Simulation summary

Ca(H2PO4)2·H2O (No. 2), (001) surface, terminated by H over H and O by r2SCAN+rVV10 => cleavage energy Ecl 51.2 meV Å⁻², tensile surface stress τ averaged over in-plane directions 0.2 N/m
high-temperature GeS2, Cl-on-S substitution, site 4e at 0.22 0.04 0.38, in the growth that favours it most by r2SCAN+rVV10 with HSE06 band edges => formation energy for EF in the middle of the band gap 0.93 eV
RbBSe3 (No. 14), S-on-Se substitution, site 4e at 0.04 0.69 0.86, in the growth that favours it most by r2SCAN+rVV10 with HSE06 band edges (remark: further charges may be stable) => defect formation energy ΔHD,q (q = +1, EF = EV) 0.00 eV, defect formation energy ΔHD,q (q = 0, EF = EV) 0.02 eV
heidornite (Na2Ca3B5O8(SO4)2(OH)2Cl), H-site vacancy by HSE06 => ε(0/+) − Ev 2.38 eV, Ec − ε(0/+) 5.13 eV, ε(-/0) − Ev 2.58 eV, Ec − ε(-/0) 4.93 eV
perovskite ScCrO3, (100) surface, terminated by 2 O over ScO by r2SCAN+U => filled surface-state level above Ev 0.28 eV, depth of empty surface states below the conduction band minimum 0.79 eV, tensile surface stress τ averaged over in-plane directions 0.7 N/m
ScTaRu2 (No. 123), (101) surface, terminated by a half-occupied layer of Sc over Ru by r2SCAN => work function Φ 3.7 eV
B1 MgSe, Sc-on-Mg substitution, in the growth that favours it most by r2SCAN with HSE06 band edges (remark: further charges may be stable) => defect formation energy ΔHD,q (q = +1, EF = EV) -2.08 eV, defect formation energy ΔHD,q (q = 0, EF = EV) 0.07 eV
Ba2BiCoO6 (I4/mmm), (101) surface, ending in half a plane of Co over O by r2SCAN => site-projected magnetic moment of the outermost Co atoms 2.55 Bohr magnetons
β-Si3N4 (P63/m), B on Si's site next to Mg on Si's site by r2SCAN => association energy (B_Si[0] + Mg_Si[0] → (B_Si-Mg_Si)[0], isolated defects minus complex) 0.42 eV, association energy (B_Si[-] + Mg_Si[-] → (B_Si-Mg_Si)[2-], isolated defects minus complex) 0.10 eV, association energy (B_Si[-] + Mg_Si[2-] → (B_Si-Mg_Si)[3-], isolated defects minus complex) -1.07 eV
rutile GeO2 (No. 136), diffusion of the S_O-V_O complex, neutral by HSE06 => migration barrier in all three dimensions 3.71 eV, energy at the top of the highest solute-atom jump 2.04 eV
CoPt3 (No. 221) by r2SCAN => magnetic polarization J 0.62 T, Fermi-level spin polarization -8 %; vs experiment: saturation magnetisation = 0.377 T
Mo2Te3Se (Pm) by r2SCAN+rVV10 => DOS(EF) (with SOC) 0.21 per eV per atom
NaPbB5O9 (P21/c), Tl on Pb's site by HSE06 => ε(0/+) − Ev 1.85 eV, Ec − ε(0/+) 4.10 eV, ε(-/0) − Ev 1.89 eV, Ec − ε(-/0) 4.05 eV
Mg2InSbN4 (Pmn21), Sb vacancy, in equilibrium with the phases into which the crystal would decompose by r2SCAN with HSE06 band edges (remark: further charges may be stable) => defect formation energy ΔHD,q (q = +3, EF = EV) 0.93 eV, defect formation energy ΔHD,q (q = +2, EF = EV) 1.90 eV, defect formation energy ΔHD,q (q = +1, EF = EV) 3.19 eV, defect formation energy ΔHD,q (q = -1, EF = EV) 7.82 eV
Pd3Pb2Se2 (No. 166), (01-12) surface, terminated by a half-occupied layer of PdPb2 over Se by r2SCAN => tensile surface stress τ averaged over in-plane directions 0.5 N/m
Ca2Pd2Sb (No. 15), (110) surface, terminated by a half-occupied layer of Ca over Pd by r2SCAN => surface energy γ 0.9 J/m²
Ga2Si2O7 (No. 14), (100) surface, terminated by O over Ga, O and Si by r2SCAN => filled surface-state level above Ev 0.66 eV, tensile surface stress τ averaged over in-plane directions 1.5 N/m
Ca2Si5N8 (No. 9), (110) surface, terminated by N (out of SiN2) over Si, from the bulk band edges by r2SCAN => electron affinity (EA) 1.6 eV
zircon-type HfSiO4, N-on-O substitution by r2SCAN => metastable ε(3+/4+) − Ev 0.28 eV, metastable ε(2+/3+) − Ev -0.26 eV
Si2N2O (Cmc21), B on Si's site next to a vacancy of O by HSE06 => association energy (Fermi level at the valence band maximum, isolated defects minus complex) 2.85 eV, association energy (Fermi level in the middle of the gap, isolated defects minus complex) 0.75 eV, association energy (Fermi level at the conduction band minimum, isolated defects minus complex) -1.06 eV, association energy (neutral pair from neutral constituents, isolated defects minus complex) 2.96 eV
ordered GaSb0.75As0.25 (No. 215), (110) surface, terminated by Ga2Sb2 over Ga2SbAs and, on the other side, terminated by Ga2SbAs over Ga2Sb2 by r2SCAN+rVV10 => mean surface energy γ 0.69 J/m², azimuthally averaged mean surface stress (tensile > 0) 0.5 N/m
4M-YSeF, S-on-F substitution, site 2e at 1.02 0.25 0.55 by r2SCAN with HSE06 band edges => unpaired-electron count n_unp at a net charge of +1 0.00, unpaired-electron count n_unp at a net charge of 0 1, unpaired-electron count n_unp at a net charge of -1 0.00
Hf2TeS6 (No. 12), Ni-on-Hf substitution, in the growth that favours it most by r2SCAN+rVV10 with HSE06 band edges => defect formation energy ΔHD,q (q = +1, EF = EV) 1.65 eV, defect formation energy ΔHD,q (q = 0, EF = EV) 1.49 eV, defect formation energy ΔHD,q (q = -1, EF = EV) 2.01 eV, defect formation energy ΔHD,q (q = -2, EF = EV) 2.78 eV
SrLaGaS4 (No. 11), (010) surface, terminated by S over SrLaGaS2 by r2SCAN+rVV10 => tensile surface stress τ averaged over in-plane directions -0.3 N/m
delta-Pd2Al3, (0001) surface, terminated by Al over Pd by r2SCAN => tensile surface stress τ averaged over in-plane directions 1.7 N/m
AgSiTeO6 (C2/c), (001) surface, ending in half a plane of Ag over 3 O by r2SCAN => filled surface-state level above Ev 0.30 eV, depth of empty surface states below the conduction band minimum 0.24 eV, tensile surface stress τ averaged over in-plane directions -1.2 N/m
CaSb2F8 (No. 12), (20-1) surface, terminated by F over F and 2 F by r2SCAN+rVV10 => surface energy γ 0.3 J/m²
Mn2FeGe (F-43m), (110) surface, ending in Mn2FeGe over Mn2FeGe by r2SCAN => tensile surface stress τ averaged over in-plane directions 1.2 N/m
TeSe2 (No. 166), Fe-on-Te substitution, in the growth that favours it most by r2SCAN+rVV10 with HSE06 band edges (remark: further charges may be stable) => defect formation energy ΔHD,q (q = +1, EF = EV) 0.49 eV, defect formation energy ΔHD,q (q = 0, EF = EV) 0.63 eV, defect formation energy ΔHD,q (q = -1, EF = EV) 0.74 eV, defect formation energy ΔHD,q (q = -2, EF = EV) 1.75 eV
orthorhombic Sb2Se3 (Pnma), (100) surface, ending in Se over Sb, from the bulk band edges by r2SCAN+rVV10 => ionization energy 5.0 eV; vs experiment: ionisation energy = 5.13 eV (orthorhombic, Pbnm setting, (100) face, XPS valence band edge and secondary electron cut-off)
Ba2SrSb2 (No. 14), (100) surface, terminated by Sr over Sb, from the bulk band edges by HSE06 => electron affinity (EA) 2.0 eV
Cu2CdSiSe3.583S0.417 (No. 31), random substitutional alloy by r2SCAN => E_form -0.5 eV per atom